monoclinic BiLaNa₂Te₃S (space group Pm, monoclinic) by GGA-PBEsol → bulk modulus 30 GPa
hexagonal MoN (space group P6₃/mmc, hexagonal), uniaxially strained by +0.75% along [0001] by AM05 → calculated band gap 0.0 eV [experimental value: unstrained MoN (hexagonal, ordered, P63mc): band gap = 0 eV (a metal, no gap)]
tetragonal MgCaGe (space group P4/nmm, tetragonal) by GGA-PBEsol → bulk modulus 48 GPa
monoclinic PbNa₂GeTeSe₃ (space group Cm, monoclinic) by GGA-PBEsol → mean electron mass 0.38 electron masses
rhombohedral Hg₆MgSe₅Te₂ (space group R3m, rhombohedral), -2.4% biaxial (0001) strain at constant perpendicular cell length by PET-OMAD-S+D3(BJ) (machine-learned potential) (remark: without LO-TO splitting) → top optical phonon 337 cm⁻¹
monoclinic Cs₂GeS₃ (space group C2/m, monoclinic) by GGA-PBEsol → mean electron mass 1.58 electron masses
rutile GeO₂ (space group P4₂/mnm, tetragonal) by optB88-vdW → volume 10 Å³ per atom [experimental value: volume = 9.26 Å³/atom (diffraction)]
monoclinic AuAgCu₁₀ (space group C2/m, monoclinic) by r²SCAN+SOC → energy of formation 0.0 eV per atom
rhombohedral SnMnLa₂ (space group R3m, rhombohedral) by PET-OMat-S (machine-learned potential) (remark: not the ground state) → bulk modulus 29 GPa
GeGa2O4 (space group Ama2), +2% biaxial strain in the (010) plane, other dimensions held by r²SCAN → static permittivity 9
Lu2CS (space group P63/mmc) by vdW-DF-cx → energy of formation -1.5 eV per atom
ZrPt2SSe5 (space group P3m1), +2.25% uniaxial strain along [0001] by r²SCAN+D3(BJ) → lowest optical phonon at the zone centre (negative if imaginary) 21.81 cm⁻¹
cubic MnNb (space group Pm-3m, cubic) by LAK → volume 15 Å³ per atom
tetragonal Cd₄CsAs₃ (space group P4/mmm, tetragonal) by PET-OMAD-S (machine-learned potential) → mean lattice thermal conductivity at 300 K 0.653 W/(m K), lattice thermal conductivity across the c axis at 300 K 0.827 W/(m K), lattice thermal conductivity along the c axis at 300 K 0.305 W/(m K), mean lattice thermal conductivity at 300 K with a single isotope of each element 0.654 W/(m K)
tetragonal PdSr₂ (space group I4/mmm, tetragonal) by MACE-MPA-0 (machine-learned potential) → bulk modulus 21 GPa
tetragonal Cu₂OSe (space group I-42d, tetragonal) by PET-OMat-S (machine-learned potential) → elastic constant C11 92.02 GPa, elastic constant C12 91.95 GPa, elastic constant C13 97.15 GPa, elastic constant C33 118.1 GPa, elastic constant C44 -23.24 GPa